Simulation summary

hafnium niobium molybdenum carbide HfNb$_2$MoC$_4$ [C2/m, No. 12], (010) facet, 4.7 Å film
functional: r²SCAN+SOC
remark: doubtful: it includes the strain energy of another functional's geometry
γ$_{surf}$: 3.24 J/m^2

MgPdAuZn5 [C2/m]
functional: PBEsol
DOS within ~0.4 eV of E$_F$: 0.302 states/eV per atom

silver copper sulfide [Cmcm, No. 63], neutral Ag vacancy defect (Vac$_{\mathrm{Ag}}$), 24-atom cell
functional: PBEsol+D3(BJ)
calculated maximum gap around the Fermi energy: 0.385 eV
calculated energy of the lowest unoccupied state relative to the highest occupied state: 0.000 eV
experiment: undoped AgCuS (room-temperature orthorhombic (beta), Cmc21): band gap 0.9 eV (optical diffuse reflectance)

Mg8YAg4 [C2/m], Li substituting for Mg (12-fold site), 1 in 16
functional: PBEsol
substitutional energy: 0.05 eV

ordered Sn$_{0.375}$Si$_{0.125}$Ge$_{0.5}$ [Cm, No. 8], neutral Ge vacancy defect (Vac$_{\mathrm{Ge}}$) (site 1 of 8), 48-atom cell, from the pure elements
functional: HSE06
remark: doubtful: it includes the strain energy of another functional's geometry
formation energy E$_f$: 3.13 eV

Cr$_2$NiCN [Cmc2$_1$, No. 36]
functional: SevenNet-0 (machine-learned potential)
mean atomic volume: 8.9 Å^3/atom

α-magnesium chloride [R$\bar{3}$m, No. 166], 2D form, 1 layer
functional: HLE16
ionization potential: 10.20 eV

cadmium zinc telluride Cd$_2$ZnTe$_3$ [C2, No. 5], (100) facet, 13.5 Å film
functional: r2SCAN
ionization potential: 5.51 eV

Na3HgF6 [R3], In substituting for Hg, 1 in 4
functional: r²SCAN+D3(BJ)+SOC
remark: doubtful: it includes the strain energy of another functional's geometry
substitutional energy: -6.75 eV

ordered Cd$_{0.5}$Hg$_{0.5}$C$_2$N$_2$Se$_2$ [P1, No. 1]
functional: DSH
calculated maximum gap around the Fermi energy: 4.512 eV
calculated energy of the lowest unoccupied state relative to the highest occupied state: 4.512 eV

BeCu2GeSe4 [Amm2]
functional: optPBE-vdW
calculated electronic band gap: 0.00 eV

TaMoS4 [Pc], sheet, 1 layer
functional: r²SCAN+SOC
DOS within ~0.2 eV of E$_F$: 0.455 states/eV per atom